| formula | symmetry | system | lab value | functional | remark | result |
|---|---|---|---|---|---|---|
| GaTi2N MAX phase | - | indium incorporated on the titanium sublattice (InTi), 1/16 substitution | - | DFT (PBEsol) | - | ΔE_sub 3.98 eV |
| Sr2Zn2Sb2O | P63/mmc | neutral Sr-on-Zn antisite, 42-atom cell | - | r2SCAN meta-GGA | - | maximum atomic displacement in the host lattice 0.324 Å |
| Zr2HfN3 | P-6m2 | neutral vacancy on the hafnium sublattice (VHf), supercell of 48 atoms | - | HSE06 hybrid DFT | - | near-Fermi-level density of states (DOS, window half-width ≈ 0.4 eV) 0.209 states/eV per atom |
| Zr2Hf5C3N4 | Cm | tin incorporated on the zirconium sublattice (SnZr) (next to 3 C and 3 N), 1/6 substitution | - | PET-MAD-S 1.6 (machine-learned potential) | - | ΔE_sub 5.54 eV |
| ordered BaSe0.75Te0.25 | I4/mmm | - | - | DFT (PBEsol) | - | enthalpy of formation -1.96 eV/atom |
| Nb3Ta2C2N3 | P3m1 | - | - | r2SCAN+SOC | - | near-Fermi-level density of states (DOS, window half-width ≈ 0.4 eV) 0.431 states/eV per atom |
| WP | P-6m2 | - | WP (Pnma): volume = 14.39 Å³/atom (diffraction) | PET-MAD-S 1.6 (machine-learned potential) | - | cell volume per atom 14.5 Å³ per atom |
| YAgAl | P-6m2 | (11-20) surface, 4.6 Å film | - | HSE12s | doubtful: the cells may differ in a second way, such as a distortion that only some of them made, so their differences needn't come from the stated change | near-Fermi-level density of states (DOS, window half-width ≈ 0.2 eV) 0.748 states/eV per atom |
| Al4InAs2Sb3 | Cm | neutral vacancy on the aluminum sublattice (VAl) (site 4 of 4), 30-atom host supercell, chemical potentials taken from the elemental phases | - | HSE06 hybrid DFT | doubtful: it includes the strain energy of another functional's geometry | E_form 3.68 eV |
| Ta3Al2 | P4/mbm | (100) surface, 10.4 Å film | - | MGGAC | - | electron work function 4.40 eV |
| PbRa2TeO6 | Fm-3m | (110) slab, 12.3 Å thick layer | - | DFT (PBEsol) | doubtful: the cell isn't fully relaxed | electron affinity (EA) 3.42 eV |
| YMg5 | R32 | - | - | HSE06 hybrid DFT | - | near-Fermi-level density of states (DOS, window half-width ≈ 0.2 eV) 0.504 states/eV per atom |
| NiMgO3 | Pnma | - | - | vdW-DF3-opt1 | - | near-Fermi-level density of states (DOS, window half-width ≈ 0.4 eV) 0.390 states/eV per atom |
| Li2CdSiS4 | I-4 | - | Li2CdSiS4 (orthorhombic, Pmn21): band gap = 3.76 eV | HISS | - | theoretical widest gap in the density of states around E_F 4.902 eV; theoretical energy gap between occupied and unoccupied states 4.902 eV |
| CsPbAs | R3m | (010) surface, 19.6 Å film | - | SG4 | doubtful: it includes the strain energy of another functional's geometry | surface energy σ 0.33 J/m2 |
| Zn2CdSe3 | I-4m2 | silver incorporated on the cadmium sublattice (AgCd), 1/5 substitution | - | r2SCAN meta-GGA | - | unit-cell parameter a 4.066 Å; unit cell dimension c 17.76 Å; doped-site bond distance d_avg, averaged over the 4 nearest neighbours 2.603 Å; relative change in volume per atom -0.682 % |
| BiAg2SbF8 | I4/mmm | - | - | DFT (PBEsol) | doubtful: the cell and its end members may not have kept one structure | ΔH_mix relative to AgBiF4 (P4/mmm) and AgSbF4 (P4/mmm) -0.221 meV atom⁻¹ |
| Al6CuNi3Pt2 | Cm | cobalt incorporated on the platinum sublattice (CoPt) (next to 8 Al, 1 Cu, 4 Ni and 1 Pt), 1/6 substitution | - | r2SCAN meta-GGA | - | ΔE_sub 1.12 eV |
| Y2Sc5N7 | C2/m | - | - | r2SCAN meta-GGA | - | reciprocal of the direction-averaged inverse hole effective mass 0.366 m_0 |
| WP2 | Cmc21 | sodium incorporated on the tungsten sublattice (NaW), 1/12 substitution | - | HSE06 hybrid DFT | - | ΔE_sub 3.42 eV |
| Ta3SiGe4 | P-43m | - | - | r2SCAN meta-GGA | - | near-Fermi-level density of states (DOS, window half-width ≈ 0.4 eV) 0.714 states/eV per atom |
| GaAlIn3PAs4 | C2 | - | - | HSE06 hybrid DFT | - | density 5.048 g cm⁻³; average nearest-neighbor distance 2.513 Å; unit-cell parameter a 5.865 Å; lattice constant b 29.53 Å; unit cell dimension c 5.865 Å; conventional unit cell angle β 90.14 degrees |
| Nb2AlYO8 | C2 | - | - | vdW-DF-cx | doubtful: the cell and its end members may not have kept one structure | ΔH_mix relative to YNbO4 (C2/c) and AlNbO4 (C2/c) 74.28 meV atom⁻¹ |
| PtZr2Si2 | Immm | neutral antisite zirconium on the silicon sublattice (ZrSi), 35-atom host supercell, chemical potentials taken from the elemental phases | - | r2SCAN meta-GGA | - | E_form 3.51 eV |
| La2Ir4RhGe3 | C222 | Ag substituting for Ir (site 1 of 3), 1 in 12 | - | r2SCAN meta-GGA | - | near-Fermi-level density of states (DOS, window half-width ≈ 0.4 eV) 0.594 states/eV per atom |
| Co2La4Mg3 | P2/m | neutral vacancy on the lanthanum sublattice (VLa) (15-fold site), supercell of 36 atoms | - | r2SCAN+SOC | - | near-Fermi-level density of states (DOS, window half-width ≈ 0.4 eV) 0.843 states/eV per atom |
| Cd2MgS3 | Cmc21 | (010) slab, 10.6 Å thick layer | - | PET-OMAD-S (machine-learned potential) | - | surface energy σ 0.44 J/m2 |
| Sc2N | I41/amd | (001) slab, 9.5 Å thick layer | - | PET-OMAD-S (machine-learned potential) | - | surface energy σ 1.19 J/m2 |
| Zn2PAt | I-42d | - | - | DFT (PBEsol) | - | enthalpy of formation -0.32 eV/atom |
| W5Si3 | C2/c | In substituting for W (6-fold site), 1 in 20 | - | DFT (PBEsol) | - | near-Fermi-level density of states (DOS, window half-width ≈ 0.4 eV) 0.584 states/eV per atom |
| Cu4MnSi2S7 | P1 | neutral S vacancy (site 4 of 4), 28-atom cell | - | WC | - | total spin magnetic moment of the cell 9.999 μ_B; largest local magnetic moment (spin contribution) 4.159 μ_B |
| Pd3Ti3Ge2Si | P-62m | (10-10) slab, 17.0 Å thick layer | - | AM05 | - | theoretical band-gap energy 0.00 eV |